Q: What does r²SCAN+rVV10 give for an atomically thin sheet of NaC12?
A: The average DOS within approximately ±0.2 eV of the Fermi level is 0.186 states/eV per atom.

Task: estimate the PET-OMat-S (machine-learned potential) result for monoclinic Pb2GeTe4 (space group #11).
Answer: minimum optical phonon frequency ω_min at the Γ point (imaginary modes negative) -48.96 cm-1

Q: What does DFT-LDA give for rhombohedral InAl3BSb5 (space group #160)?
A: The formation enthalpy is 0.11 eV per atom.

Task: estimate the r2SCAN meta-GGA result for rhombohedral PtCoNi2Si8 (space group #166) (at 6 GPa).
Answer: lattice constant a 3.800 Å, c lattice constant 37.83 Å, crystal density 6.279 g cm⁻³, average nearest-neighbour interatomic distance 2.280 Å and average nearest-neighbor distance at the 8-coordinate Pt site 2.436 Å

Task: estimate the HSE06 hybrid DFT result for orthorhombic MgCu2SiS4 (space group #31) (+1.5% biaxial (100) strain at constant perpendicular cell length).
Answer: average nearest-neighbour interatomic distance 2.233 Å, smallest first-neighbour distance of magnesium 2.452 Å and longest Mg bond length in the first coordination shell 2.496 Å

Task: estimate the HSE06 hybrid DFT result for cubic Y4C3 (space group #220) (at 3 GPa).
Answer: theoretical lowest direct bandgap 1.039 eV

Q: What does r2SCAN meta-GGA give for rhombohedral CrSnS2 (space group #166) (spin-parallel state)?
A: The mean atomic volume is 21.0 A^3/atom.

Task: estimate the PBEsol+DMFT result for tetragonal LiSc2Ni (space group #123).
Answer: theoretical band gap 0.00 eV

Task: estimate the PBEsol+U result for tetragonal ZnTe (space group #136).
Answer: median photon energy of the optical transitions 4.312 eV

Task: estimate the EAM (force field) result for tetragonal Ti8Fe3Ag (space group #123).
Answer: C11 150.3 GPa, C12 95.39 GPa, C13 115.6 GPa, C33 105.5 GPa and C44 77.33 GPa

Q: What does DFT (PBEsol) give for Na2ThF6 (space group Immm)?
A: The θ_D from elastic constants is 280.1 K.

Task: estimate the DFT-LDA result for Rh5Fe (space group P4/mmm) (remark: not the ground state).
Answer: average DOS within approximately ±0.2 eV of the Fermi level 1.321 states/eV per atom, degree of spin polarisation around E_F 5.37 % and maximum atom-resolved spin moment 2.098 Bohr magnetons

Task: estimate the DFT (PBEsol) result for tetragonal FeCo3Al2 (space group #123) (+1% uniaxial deformation along [001], cell otherwise fixed).
Answer: magnetic moment per atom 0.85 μ_B/atom

Q: What does r²SCAN+rVV10 give for triclinic C18H10Cl2O2S2 (space group #2)?
A: The mean atomic volume is 10.8 A^3/atom.
Experiment gives it a volume of 11.20 Å³/atom (130 K, diffraction).

Task: estimate the HSE06 hybrid DFT result for In2AlGa2P4As (space group Cm).
Answer: smallest first-neighbour distance of indium 2.528 Å and longest In bond length in the first coordination shell 2.611 Å

Q: What does HSE06 hybrid DFT give for tetragonal NaCaIrH6 (space group #129) ((001) in-plane biaxial strain of +1.6%)?
A: The theoretical band gap is 4.75 eV.